With r2SCAN, we obtain for Ta2Os (space group P4/nmm) a calculated electronic band gap of 0.0 eV.
Calculations on tetragonal Ba5B2O2N4 (space group I4/mmm, #139) with r2SCAN yield a calculated electronic band gap of 1.4 eV.
Calculations on orthorhombic BaBiO2I (space group Cmcm, #63) with HSE06 yield a calculated electronic band gap of 4.0 eV.
With r2SCAN, we obtain for monoclinic gallium antimonate (space group P2/c, #13) a calculated electronic band gap of 2.2 eV.
Calculations on tetragonal bismuth oxide iodide with HSE06+D3 yield a calculated electronic band gap of 2.4 eV. In the lab, BiOI (P4/nmm) shows a band gap of 1.8 eV (PbFCl type, approximate).
Calculations on trigonal ZnGa2HfN4 (space group P3m1, #156) with HSE06 yield a calculated electronic band gap of 3.1 eV.
Calculations on trigonal Cs2Mg2(SO4)3 (space group P3, #143) with HSE06 yield a calculated electronic band gap of 6.0 eV.
Calculations on monoclinic Na9(N3)Cl8 (space group C2/m, #12) with DD-RSH-CAM yield a calculated electronic band gap of 7.7 eV.
Calculations on orthorhombic Ca2ZrS4 (space group Imma, #74) with r2SCAN yield a calculated electronic band gap of 1.7 eV.
With HSE06, we obtain for MgSiI4 (space group P2/c) a calculated electronic band gap of 2.8 eV.
Calculations on tetragonal Tl3AlSe4 (space group I-42m, #121) with HSE06 yield a calculated electronic band gap of 1.2 eV.
Calculations on KScO2 (space group R-3m) with GW (G₀W₀@r2SCAN) yield a calculated electronic band gap of 6.3 eV.
Calculations on orthorhombic Tm3B2N4 (space group Immm, #71) with r2SCAN (remark: 4f levels left out) yield a calculated electronic band gap of 0.0 eV.
Calculations on cubic Ag3NbTe4 (space group P-43m, #215) with r2SCAN+rVV10 yield a calculated electronic band gap of 1.2 eV.
Calculations on orthorhombic CuInSeS (space group I2_12_12_1, #24) with HSE06 yield a calculated electronic band gap of 1.0 eV. In experiments on CuInSeS (I-42d), the band gap is 1.25 eV (powder, diffuse reflectance).
Calculations on orthorhombic KCu5S3 (space group Pmma, #51) with r2SCAN yield a calculated electronic band gap of 0.4 eV.
Calculations on rhombohedral NaBaI3 (space group R-3, #148) with HSE06 yield a calculated electronic band gap of 5.0 eV.
With DD-r2SCANH, we obtain for orthorhombic SiNF (space group Pca2_1, #29) a calculated electronic band gap of 9.3 eV.
With HSE06, we obtain for BaAuBi (space group P63/mmc) a calculated electronic band gap of 0.0 eV.
Calculations on Ba2Pb2Ti3O10 (space group Fmm2) with HSE06 yield a calculated electronic band gap of 3.4 eV.
With HSE06, we obtain for tetragonal Ce2N2BrCl (space group P4mm, #99) a calculated electronic band gap of 2.7 eV.
With HSE06, we obtain for monoclinic Pb2HgO2I2 (space group C2/m, #12) a calculated electronic band gap of 2.6 eV.
Calculations on TlAlS2 (space group C2/c) with HSE06 yield a calculated electronic band gap of 2.9 eV.
Calculations on trigonal cesium aluminum molybdate (space group P-3m1, #164) with DD-r2SCANH with spin-orbit coupling yield a calculated electronic band gap of 7.4 eV.
With DD-r2SCANH, we obtain for K2SiS3 (space group C2/m) a calculated electronic band gap of 5.1 eV.
With HSE06, we obtain for NaLi4H5 (space group I4/m) a calculated electronic band gap of 4.3 eV.
With DD-r2SCANH with spin-orbit coupling, we obtain for BiSbBr6 (space group P312) a calculated electronic band gap of 2.7 eV.
Calculations on CdClF (space group P4/nmm) with r2SCAN+D4 yield a calculated electronic band gap of 3.0 eV.
Calculations on cubic Mg3Al (space group Fm-3m, #225) with PBEsol yield a calculated electronic band gap of 0.0 eV.
With r2SCAN, we obtain for rhombohedral CaRuF6 (space group R-3, #148) a calculated electronic band gap of 0.6 eV.
Calculations on Ba2InN (space group Pm) (no spin) with r2SCAN+rVV10 yield a calculated electronic band gap of 0.0 eV.
Calculations on triclinic TlEr3(C2O4)2(HPO3)4·8H2O (space group P1, #1) with HSE06 (remark: 4f levels left out) yield a calculated electronic band gap of 4.4 eV.